Computed values

## orthorhombic Ni4PtPd2Fe in No. 47
BEEF-vdW results
total magnetic moment per atom: 0.80 Bohr magnetons per atom

## orthorhombic AlIn2Sb3 in No. 65
r2SCAN meta-GGA results
relative energy E_rel (reference: I4/mmm ordering): 2.994 meV/atom

## triclinic SnZrHf2S8 in No. 1, at p = 1.5 GPa
GW (G₀W₀@r2SCAN) results
computed band gap: 1.40 eV

## LaCoC2 in P4/nmm
DFT (PBEsol) results
ΔH_f: -0.13 eV per atom

## Sc5AlTe4 in I4/m, at 0.5 GPa
DFT (PBEsol) results
volume: 23.9 Å³ per atom

## La2CdPtO6 in R-3, +1.2% uniaxial strain along [1-100]
DFT-LDA results
computed lowest direct bandgap: 1.719 eV

## orthorhombic PbSr3H2 in No. 63
WC results
ΔH_f: -0.60 eV per atom

## orthorhombic Pt7Co2 in No. 69
DFT (PBEsol) results
ΔH_f: -0.06 eV per atom

## orthorhombic SnCu2S2Te in No. 44
r2SCAN0 results
computed lowest direct bandgap: 1.556 eV

## chalcopyrite cadmium silicon diarsenide
MS1 results
volume: 24.1 Å³ per atom

## orthorhombic FeMnYSi2 in No. 22, at p = 12 GPa
DFT-LDA results
total magnetic moment per atom: 0.42 Bohr magnetons per atom

## HfTe2 in P63mc
r2SCAN+D3(BJ) results
average DOS within approximately ±0.2 eV of the Fermi level: 0.188 states/eV per atom
G_H: 17.27 GPa
E_VRH: 42.55 GPa
elastic constant C11: 79.44 GPa
elastic constant C12: 15.53 GPa
elastic constant C13: 8.69 GPa

## monoclinic B2PAs in No. 8
r2SCAN meta-GGA results
a-axis lattice constant: 12.26 Å
lattice constant b: 3.277 Å
c-axis lattice parameter: 7.862 Å
crystal density: 4.187 g/cm³
⟨d_NN⟩: 1.991 Å
conventional-cell β: 106.2 degrees

## orthorhombic Ag3RbF6 in No. 65, in the KAg3F6 lattice
SOGGA results
computed band gap: 0.00 eV

## tetragonal V5BaO8 in No. 83
DFT (PBEsol) results
volume: 10.5 Å³ per atom

## rhombohedral Ni3IrZr3Si5 in No. 160
MACE-MPA-0 (machine-learned potential) results
ΔH_f: -0.46 eV per atom

## Pb3P2Se6 in P-3, -2% uniaxial strain along [1-100]
SCAN0 results
computed lowest direct bandgap: 2.682 eV

## tetragonal CoIrMo2 in No. 123
r2SCAN meta-GGA results
Debye characteristic temperature from elastic data: 468.6 K

## Zr5S2Se4Te4 in P3m1
r2SCAN+D3(BJ) results
crystal density: 5.529 g/cm³
⟨d_NN⟩: 2.726 Å
a-axis lattice constant: 3.827 Å
c-axis lattice parameter: 31.88 Å
mean bond length between the Zr site and its 6 nearest neighbours: 2.750 Å

## Li2BaSiSe4 in I-42m
r2SCAN meta-GGA results
computed band gap: 2.38 eV
measured: band gap = 2.47 eV (tetragonal)

## monoclinic CuGeF4 in No. 15, at p = 6 GPa
r2SCAN0 results
largest atomic spin magnetic moment: 0.853 μB

## tetragonal CClN in No. 107, at p = 4 GPa
optB86b-vdW results
volume: 17.6 Å³ per atom
measured: CClN (Pmmn) at ambient pressure: volume = 21.63 Å³/atom (diffraction)

## orthorhombic WNb11 in No. 65
PET-OMat-S (machine-learned potential) results
ΔH_f: 0.00 eV per atom

## tetragonal MoZr4N4 in No. 87, biaxial ε_∥ = +0.75%, (001) plane
MS-PBEl results
average DOS within approximately ±0.2 eV of the Fermi level: 0.244 states/eV per atom
E_strained − E_unstrained: 2.231 meV/atom
mean in-plane stress (negative in compression): 4.121 GPa

## orthorhombic Pd2SrAsP3 in No. 44, biaxial ε_∥ = +0.8%, (010) plane
r2SCAN meta-GGA results
volume: 20.5 Å³ per atom

## rock-salt cadmium(II) oxide, uniaxial strain ∥ [001]: -4.5%
DFT (PBEsol) results
average DOS within approximately ±0.2 eV of the Fermi level: 0.133 states/eV per atom
E_strained − E_unstrained: 13.11 meV/atom
uniaxial stress σ (positive in tension): -7.581 GPa

## triclinic C28H30O2S2 in No. 2
PET-MAD-S 1.6+D3(BJ) (machine-learned potential) results
volume: 9.4 Å³ per atom
measured: volume = 9.95 Å³/atom (293 K, diffraction)

## Ca4In4AsP3 in Pm
PET-OMAD-S (machine-learned potential) results
volume: 25.0 Å³ per atom

## tetragonal Rh2CoFe5 in No. 131
HSE06 hybrid DFT results
remark: doubtful: it includes the strain energy of another functional's geometry
relative energy E_rel (reference: I4/mmm ordering): -4.943 meV/atom

## trigonal WNbS3Se in No. 156
r2SCAN+D3(BJ) results
elastic constant C33: 58.81 GPa
elastic constant C44: 10.88 GPa
VRH Poisson's ratio: 0.259

## trigonal In5CuPd4 in No. 156, +2% biaxial strain in (0001), no Poisson relaxation
r2SCAN meta-GGA results
average DOS within approximately ±0.2 eV of the Fermi level: 0.424 states/eV per atom
E_strained − E_unstrained: 5.942 meV/atom
mean in-plane stress (negative in compression): 2.695 GPa

## LuNiGa5 in P4/mmm, +3% biaxial strain in the (001) plane
HSE06 hybrid DFT results
volume: 17.6 Å³ per atom